At the DFT (PBEsol) level, SnSi5C6 (P3m1) (at 10 gigapascals) shows an average volume per atom of 10.7 Å3/atom.
According to PET-OMat-S (machine-learned potential), Pt2Ni2GeSi3 (Pm) has an average volume per atom of 14.1 Å3/atom.
At the rigid-ion Morse (force field) level, Mg2TiGeO6 (R3) shows an average volume per atom of 10.2 Å3/atom.
At the PBE+D4 level, 3C-silicon carbide (+1.5% (110) biaxial strain) shows an average volume per atom of 10.5 Å3/atom. Experiment gives unstrained SiC (F-43m) a volume of 10.35 Å³/atom (diffraction).
According to SevenNet-0 (machine-learned potential), τ-Hf2Co21B6 has an average volume per atom of 10.2 Å3/atom.
At the DFT (PBEsol) level, B2 InLa shows an average volume per atom of 29.6 Å3/atom.
According to PET-OMat-S (machine-learned potential), Cu3Ge (P-6m2) (-1.5% biaxial strain in the (0001) plane) has an average volume per atom of 13.1 Å3/atom.
According to WC, wurtzite aluminum antimonide has an average volume per atom of 29.1 Å3/atom. When AlSb (F-43m) is measured, the volume is 28.86 Å³/atom (diffraction).